First-principles data

Q: What does HSE12s give for Zr$_2$Zn$_3$Si (Pmm2, No. 25)?
A: The theoretical band gap is 0.00 eV.

Task: estimate the PBEsol result for ordered ZnSe$_{0.125}$Te$_{0.875}$ (P3m1, No. 156) (under biaxial strain of -3% in the (10-10) plane, other dimensions fixed).
Answer: theoretical band gap 0.70 eV

Q: What does LDA give for Ra$_3$SrSe$_4$ (Cmmm, No. 65)?
A: The theoretical band gap is 1.83 eV.

Q: What does HSE06 give for MgAg2GeSe4 (I-4) (+1.6% uniaxial strain along [100], other dimensions held)?
A: The theoretical band gap is 1.56 eV.

Experimentally, Be2Ti (Fd-3m) has a band gap of 0 eV (a metal, no gap).
Q: What does MS-B86bl give for Be$_2$Ti (P6/mmm, No. 191)?
A: The theoretical band gap is 0.00 eV.

Q: What does HSE06+D3(BJ) give for TiRe$_3$S$_6$Te$_2$ (P3m1, No. 156)?
A: The theoretical band gap is 0.00 eV.

Task: estimate the PBEsol result for InAl2N3 (P3m1) (+2.25% biaxial strain in the (10-10) plane, other dimensions held).
Answer: theoretical band gap 0.80 eV

Q: What does MS-PBEl give for Ag$_2$CuAl (Imm2, No. 44) (constrained to the Ag$_2$CuIn lattice)?
A: The theoretical band gap is 0.00 eV.

Q: What does mBJ give for Na$_2$CN$_2$ (C2/m, No. 12)?
A: The theoretical band gap is 5.76 eV.

As measured, Cs2TeBr4I2 (alloy, Fm-3m) has a band gap of 1.73 eV (300 K, UV-vis absorption).
Task: estimate the optB86b-vdW result for Cs$_2$TeBr$_4$I$_2$ (C2/m, No. 12).
Answer: theoretical band gap 1.58 eV

Task: estimate the r2SCAN result for LiO$_8$ (C2, No. 5).
Answer: theoretical band gap 0.00 eV

Task: estimate the HSE06 result for Li4Hf2ZnIn5 (I4/mmm).
Answer: theoretical band gap 0.00 eV

Q: What does WC+SOC give for MgAgZn$_2$ (I4/mmm, No. 139)?
A: The theoretical band gap is 0.00 eV.

Q: What does TASK give for AlBP$_2$ (P-4m2, No. 115) ((001) plane strained biaxially by -0.5%)?
A: The theoretical band gap is 1.17 eV.

Task: estimate the rMS-RPBEl result for Na$_4$AuIBrCl (P2/m, No. 10).
Answer: theoretical band gap 2.76 eV

Q: What does B1WC give for In$_3$Ga$_5$Se$_5$S$_3$ (P3m1, No. 156) (under biaxial strain of +1.5% in the (0001) plane, other dimensions fixed)?
A: The theoretical band gap is 1.33 eV.